According to SevenNet-0 (machine-learned potential), L10 NiPt has an average volume per atom of 13.4 A^3/atom.
According to r2SCAN+D3(BJ), NbW$_{3}$Se$_{8}$ (Pmm2) has a formation energy of -0.70 eV per atom.
According to PBE, K3SbS4 (Cmc21) (-1% biaxial strain in the (001) plane) has an average volume per atom of 30.3 A^3/atom. As measured, unstrained K3SbS4 (Cmc21) has a volume of 29.12 Å³/atom (diffraction).
According to PBEsol, NbN (niobium mononitride) (I4$_{1}$md) has an average volume per atom of 10.7 A^3/atom. As measured, NbN (Fm-3m) has a volume of 10.47 Å³/atom (diffraction).
At the PBEsol level, MnAu (Pm$\bar{3}$m) (remark: not the ground state; doubtful) shows a formation energy of 0.11 eV per atom.
According to LDA, MgZnHfSe4 (C2/m) has a harmonic average of the effective mass of holes over crystal directions of 0.336 m_e.
At the PET-MAD-S 1.6 (machine-learned potential) level, Ga3Al2InN3P3 (P31m) (remark: without LO-TO splitting) shows a top zone-centre optical mode of 579 cm-1.
At the PBEsol level, Ba$_{2}$TiZrO$_{6}$ (P4/mmm) (at 1.5 GPa) shows a change in cell volume of -0.862 %.